CrP [Cmcm, no. 63] / PBEsol+DMFT / largest lasting moment of a d shell in the paramagnet: 0.345 μB / largest instantaneous moment of a d shell: 1.909 μB / mass enhancement of the quasiparticles: 1.337
Pb<sub>2</sub>SeTe [Fd-3m, no. 227] / DFT (PBEsol) / volume: 31 Å³/atom
Zr<sub>2</sub>CoAs<sub>2</sub> [P6<sub>3</sub>/mmc, no. 194] / r2SCAN meta-GGA / volume: 17 Å³/atom
GdNbO<sub>4</sub> [I4<sub>1</sub>/a, no. 88] / PET-OMat-S (machine-learned potential) / volume: 13 Å³/atom
Pd<sub>4</sub>Au<sub>5</sub> [I4/mmm, no. 139] / PBEsol+DMFT / largest lasting moment of a d shell in the paramagnet: 0.024 μB / largest instantaneous moment of a d shell: 0.631 μB / mass enhancement of the quasiparticles: 1.041
Cs<sub>2</sub>CuAuC<sub>4</sub> [P4/mmm, no. 123] / DFT-LDA / volume: 26 Å³/atom
AsInO<sub>3</sub> [Pnma, no. 62] / r2SCAN meta-GGA / bulk modulus: 125 GPa
Al<sub>3</sub>B<sub>5</sub>N<sub>5</sub>As<sub>3</sub> [P3m1, no. 156] / SCAN / density of states within about 0.4 eV of the Fermi level: 0.272 states/eV per atom
Pd7Ge [Fm-3m] / r2SCAN meta-GGA / volume: 15 Å³/atom
V<sub>7</sub>Mo [I4/mmm, no. 139] / PET-OMat-S (machine-learned potential) / elastic constant C44: 5.03 GPa / Poisson's ratio (Hill average): 0.453
CaIrO<sub>3</sub> [P6<sub>3</sub>22, no. 182], pressurized to 6 GPa / MACE-MPA-0 (machine-learned potential) / volume: 13 Å³/atom; vs lab value: CaIrO3 (Cmcm) at ambient pressure: volume 11.30 Å³/atom (100 K, diffraction)
Ba<sub>2</sub>SO [Pmma, no. 51] / DFT-LDA / calculated smallest direct gap: 1.219 eV